With DFT-PBEsol, we obtain for nickel metasilicate (R3̄, #148) (ε_[0001] = -1.5%, uniaxial) (remark: without LO-TO splitting) a highest zone-center phonon frequency of 761 cm-1.
Calculations on SrCaAu₂Zn (Imm2, #44) (ε_[001] = +2%, uniaxial) with DFT-PBEsol (remark: without LO-TO splitting) yield a highest zone-center phonon frequency of 166 cm-1.
Calculations on Rb₂ZnF₆ (Fm3̄m, #225) with HISS (remark: doubtful: the run may have ended in a false, metastable or unconverged electronic or spin state; without LO-TO splitting) yield a highest zone-center phonon frequency of 487 cm-1.
Calculations on SiGe₃O₈ (C2/m, #12) with DFT-PBEsol (remark: without LO-TO splitting) yield a highest zone-center phonon frequency of 843 cm-1.
With MACE-MPA-0 (machine-learned potential), we obtain for NiSn₄ (I4/mmm, #139) (-2.4% (001) biaxial strain) (remark: without LO-TO splitting) a highest zone-center phonon frequency of 181 cm-1.
With GFN1-xTB (tight binding), we obtain for 1T-TiS2 (P-3m1) (remark: doubtful: it relaxed to a cell whose proportions differ from the given one's by over 8%; without LO-TO splitting) a highest zone-center phonon frequency of 312 cm-1.
Calculations on alpha-tin monosulfide (Pnma, #62) (ε_[001] = -1%, uniaxial) with DFT-PBEsol (remark: doubtful: it relaxed to a cell whose proportions differ from the given one's by over 8%; without LO-TO splitting) yield a highest zone-center phonon frequency of 275 cm-1.
With MACE-MPA-0 (machine-learned potential), we obtain for Mg₆PtIn₂ (P6̄2m, #189) (remark: without LO-TO splitting) a highest zone-center phonon frequency of 235 cm-1.
Calculations on Zn3Al (I4/mmm) with HISS (remark: without LO-TO splitting) yield a highest zone-center phonon frequency of 232 cm-1.
With rVV10, we obtain for chromium disilicide (P4/mmm, #123) (remark: not the ground state; without LO-TO splitting) a highest zone-center phonon frequency of 448 cm-1. When CrSi2 (P6422) is measured, the highest zone-centre phonon is 456 cm⁻¹ (single crystal, 295 K, circularly polarised Raman).
Calculations on Heusler TaCo₂Al (-2.25% (001) biaxial strain) with DFT-PBEsol (remark: without LO-TO splitting) yield a highest zone-center phonon frequency of 342 cm-1.
With DFT-HSE06, we obtain for HfZrMo2Ge2 (I4mm) (remark: without LO-TO splitting) a highest zone-center phonon frequency of 269 cm-1.
With DFT-PBEsol, we obtain for LaPt₄Al₃ (R3̄m, #166) (remark: without LO-TO splitting) a highest zone-center phonon frequency of 356 cm-1.
With DFT-r2SCAN, we obtain for MgHg₅Se₄Te₂ (P3m1, #156) (+2% (0001) biaxial strain) (remark: without LO-TO splitting) a highest zone-center phonon frequency of 237 cm-1.
With DFT-PBEsol, we obtain for Sr₂AuAs (R3m, #160) (remark: without LO-TO splitting) a highest zone-center phonon frequency of 155 cm-1.
Calculations on CuIn (P6₃/mmc, #194) with MACE-MPA-0 (machine-learned potential) (remark: without LO-TO splitting) yield a highest zone-center phonon frequency of 206 cm-1.
Calculations on CaMgGa₂Al (I4̄m2, #119) with MACE-MPA-0 (machine-learned potential) (remark: without LO-TO splitting) yield a highest zone-center phonon frequency of 247 cm-1.
With optB88-vdW, we obtain for BaAuZnIn (R3m, #160) (remark: without LO-TO splitting) a highest zone-center phonon frequency of 157 cm-1.
Calculations on BeZn₂Se₃ (Imm2, #44) (same cell size and shape as BeZn₂S₃) with BLYP+U (remark: without LO-TO splitting) yield a highest zone-center phonon frequency of 551 cm-1. Experimentally, unstrained BeZn2Se3 (alloy, F-43m) has a highest zone-centre phonon of 466 cm⁻¹ (Raman backscattering).
Calculations on CaF2 (Pnma) with DFT-PBEsol (remark: without LO-TO splitting) yield a highest zone-center phonon frequency of 419 cm-1. In the lab, CaF2 (fluorite, Fm-3m) shows a highest zone-centre phonon of 320 cm⁻¹ (Raman spectroscopy).
With DFT-r2SCAN, we obtain for SbAsN₆ (R3, #146) (+1.5% [112̄0] uniaxial strain, lateral dimensions fixed) (remark: without LO-TO splitting) a highest zone-center phonon frequency of 890 cm-1.
Calculations on K₂H₆GeO₆ (R3̄, #148) with MACE-MPA-0 (machine-learned potential) (remark: without LO-TO splitting) yield a highest zone-center phonon frequency of 3435 cm-1.
With DFT-PBEsol, we obtain for GaSiO₃ (P3̄1m, #162) (remark: without LO-TO splitting) a highest zone-center phonon frequency of 879 cm-1.
Calculations on calcium scandate (Cmcm, #63) with DFT-r2SCAN (remark: without LO-TO splitting) yield a highest zone-center phonon frequency of 681 cm-1.
With DFT-r2SCAN, we obtain for Ba2O5I (C2) (remark: without LO-TO splitting) a highest zone-center phonon frequency of 706 cm-1.
With DFT-PBEsol, we obtain for InAl₂GaP₂Sb₂ (Pm, #6) (remark: without LO-TO splitting) a highest zone-center phonon frequency of 431 cm-1.
Calculations on Hf2GaP (P63/mmc) with MACE-MPA-0 (machine-learned potential) (remark: without LO-TO splitting) yield a highest zone-center phonon frequency of 346 cm-1.
With DFT-PBEsol, we obtain for LaNiO4 (P-1) (remark: without LO-TO splitting) a highest zone-center phonon frequency of 896 cm-1.
With DFT-r2SCAN, we obtain for Ga₄AlAs₃Sb₂ (R3m, #160) (remark: without LO-TO splitting) a highest zone-center phonon frequency of 363 cm-1.
With DFT-r2SCAN, we obtain for lanthanum arsenate (I4₁/amd, #141) (remark: without LO-TO splitting) a highest zone-center phonon frequency of 854 cm-1.
Calculations on Ag₄O₃ (I4₁/amd, #141) with DFT-PBEsol (remark: without LO-TO splitting) yield a highest zone-center phonon frequency of 537 cm-1.
With DFT-HSE06, we obtain for CoPtNi2 (P4/mmm) (remark: doubtful: it relaxed to a cell whose proportions differ from the given one's by over 8%; without LO-TO splitting) a highest zone-center phonon frequency of 249 cm-1.